First-principles data

Measurements on unstrained GeCu2O4 (I41/amd) find an ordered moment of 0.89 μB (for Cu, 2 K, neutron powder diffraction). With LDA, we obtain for GeCu₂O₄ (Fddd) (+2% isotropic strain within the (110) plane) a largest spin moment on one atom of 0.000 μB.